Calculated properties

crystal, space group, system, functional, remark, result, experiment
Mo5V3, Im-3m, -, DFT (r2SCAN), -, lattice constant a 6.166 Å; density 8.961 g/cm³; mean distance to the nearest neighbour 2.670 Å, -
InZnAsTe, R3m, -, hybrid DFT (HSE06), -, lattice constant a 7.503 Å; lattice constant b 4.332 Å; lattice constant c 7.519 Å; density 5.516 g/cm³; mean distance to the nearest neighbour 2.554 Å; mean distance from As to its 4 nearest neighbours 2.589 Å, -
alpha-As2Te3, -, under uniaxial strain of -4.5% in the [001] direction, r2SCAN+D3(BJ), -, lattice constant a 14.72 Å; lattice constant b 4.072 Å; lattice constant c 9.521 Å; density 6.225 g/cm³; mean distance to the nearest neighbour 2.714 Å; shortest distance from Te to its first shell of neighbours 2.640 Å, "As2Te3 (C2/m): a = 14.4 Å (300 K, on the paper's own axes); unstrained As2Te3 (monoclinic, C2/m): density 6 g/cm³ (single crystal, 293 K)"
RhVSb, F-43m, -, DFT (r2SCAN), -, lattice constant a 6.046 Å; density 8.284 g/cm³; mean distance to the nearest neighbour 2.618 Å; shortest distance from V to its first shell of neighbours 2.618 Å; longest distance from V to its first shell of neighbours 2.618 Å, -
Sn2TiSe6, C2/m, -, r2SCAN+rVV10, -, lattice constant a 13.88 Å; lattice constant b 3.740 Å; lattice constant c 9.082 Å; density 5.553 g/cm³; mean distance to the nearest neighbour 2.636 Å; β of the conventional cell 105.7 °, -
GaInPSb, P3m1, under biaxial strain of -2% in the (0001) plane, DFT (r2SCAN), -, lattice constant a 4.140 Å; lattice constant c 7.159 Å; density 5.271 g/cm³; mean distance to the nearest neighbour 2.541 Å; shortest distance from In to its first shell of neighbours 2.545 Å; longest distance from In to its first shell of neighbours 2.714 Å, -
Si2CN4, Aea2, -, DFT (r2SCAN), -, lattice constant a 5.468 Å; lattice constant b 13.93 Å; lattice constant c 4.850 Å; density 2.234 g/cm³; mean distance to the nearest neighbour 1.490 Å, "a = 5.44, b = 13.58, c = 4.81 Å (powder, diffraction, on the paper's own axes)"
TiMo3S6Te2, P3m1, -1.5% biaxial strain in the (0001) plane, r2SCAN+D3(BJ), -, lattice constant a 3.245 Å; lattice constant c 25.61 Å; density 5.569 g/cm³; mean distance to the nearest neighbour 2.455 Å; shortest distance from S to its first shell of neighbours 2.399 Å; longest distance from S to its first shell of neighbours 2.419 Å, -
BiSeCl, P6_3mc, -, r2SCAN+D3(BJ), -, lattice constant a 4.100 Å; lattice constant c 12.28 Å; density 6.009 g/cm³; mean distance to the nearest neighbour 2.866 Å; mean distance from Bi to its 6 nearest neighbours 2.883 Å, -
orthorhombic InS, -, -, r2SCAN+D3(BJ), doubtful: two programs disagree under rev-vdW-DF2, lattice constant a 4.499 Å, "a = 4.443, b = 10.642, c = 3.94 Å (diffraction, on the paper's own axes)"
antiperovskite SnBa3O, -, -, DFT (r2SCAN), -, lattice constant a 5.465 Å; density 5.562 g/cm³; mean distance to the nearest neighbour 2.959 Å, "a = 5.444 Å (single crystal, 295 K, single-crystal XRD)"
Mg6TiO8, Fm-3m, -, DFT (r2SCAN), -, lattice constant a 8.427 Å; density 3.570 g/cm³; mean distance to the nearest neighbour 2.035 Å, -
FeReB2, Amm2, -, DFT (r2SCAN), -, lattice constant a 3.026 Å; lattice constant b 3.010 Å; lattice constant c 8.001 Å; density 12.02 g/cm³; mean distance to the nearest neighbour 2.023 Å, -
Mg2Cd3S4Se, R3m, +0.75% biaxial strain in the (10-10) plane, hybrid DFT (HSE06), -, lattice constant a 4.120 Å; lattice constant c 51.09 Å; density 3.905 g/cm³; mean distance to the nearest neighbour 2.518 Å; shortest distance from S to its first shell of neighbours 2.459 Å; longest distance from S to its first shell of neighbours 2.561 Å, -
ZrN, P-62m, -, DFT (r2SCAN), -, lattice constant a 5.474 Å; lattice constant c 3.049 Å; density 6.626 g/cm³; mean distance to the nearest neighbour 2.219 Å, "ZrN (cubic, Fm-3m): density 7.09 g/cm³ (298 K)"
AgMgCl3, P-31m, under biaxial strain of -1.2% in the (11-20) plane, DFT (r2SCAN), -, lattice constant a 6.578 Å; lattice constant c 6.030 Å; density 3.469 g/cm³; mean distance to the nearest neighbour 2.494 Å; shortest distance from Cl to its first shell of neighbours 2.484 Å; longest distance from Cl to its first shell of neighbours 2.530 Å, -
GaW2C, P6_3/mmc, -, DFT (r2SCAN), -, lattice constant a 3.059 Å; lattice constant c 13.07 Å; density 14.09 g/cm³; mean distance to the nearest neighbour 2.274 Å; shortest distance from C to its first shell of neighbours 2.118 Å; longest distance from C to its first shell of neighbours 2.118 Å, -
C2Cl4S2, P2_1/c, -, rVV10, -, lattice constant a 6.322 Å; lattice constant b 5.899 Å; lattice constant c 9.247 Å; density 2.239 g/cm³; mean distance to the nearest neighbour 1.810 Å; β of the conventional cell 98.50 °, -
antiperovskite ZnNi3C, -, -, DFT (r2SCAN), -, lattice constant a 3.732 Å; density 8.098 g/cm³; mean distance to the nearest neighbour 2.021 Å; shortest distance from Zn to its first shell of neighbours 2.639 Å; longest distance from Zn to its first shell of neighbours 2.639 Å, -
ZnHfN2, R-3m, -, DFT (r2SCAN), -, lattice constant a 3.316 Å; lattice constant c 17.29 Å; density 8.227 g/cm³; mean distance to the nearest neighbour 1.906 Å, -
NbW2, Cmcm, -, DFT (r2SCAN), -, lattice constant a 3.201 Å; lattice constant b 13.64 Å; lattice constant c 4.534 Å; density 15.45 g/cm³; mean distance to the nearest neighbour 2.738 Å; shortest distance from Nb to its first shell of neighbours 2.775 Å, -
Fe2CrCSn, P4/mmm, +1.5% uniaxial strain along [001], DFT (r2SCAN), -, lattice constant a 3.899 Å; lattice constant c 4.122 Å; density 7.801 g/cm³; mean distance to the nearest neighbour 2.133 Å; shortest distance from Fe to its first shell of neighbours 1.950 Å; longest distance from Fe to its first shell of neighbours 1.950 Å, -
ZrNi2Si2, I4/mmm, -1.5% biaxial strain in the (110) plane, DFT (r2SCAN), -, lattice constant a 3.749 Å; lattice constant c 9.497 Å; density 6.591 g/cm³; mean distance to the nearest neighbour 2.361 Å; shortest distance from Ni to its first shell of neighbours 2.238 Å; longest distance from Ni to its first shell of neighbours 2.238 Å, "unstrained ZrNi2Si2 (I4/mmm): a = 3.75, c = 9.68 Å (diffraction)"
SiC, Cmmm, -, r2SCAN+D3(BJ), -, lattice constant a 3.790 Å; lattice constant b 9.627 Å; lattice constant c 3.141 Å; density 2.324 g/cm³; mean distance to the nearest neighbour 1.620 Å; shortest distance from C to its first shell of neighbours 1.370 Å, "SiC (6H, 15R and 3C mixture): density 3.22 g/cm³ (ceramic, hot-pressed, mixed polytypes)"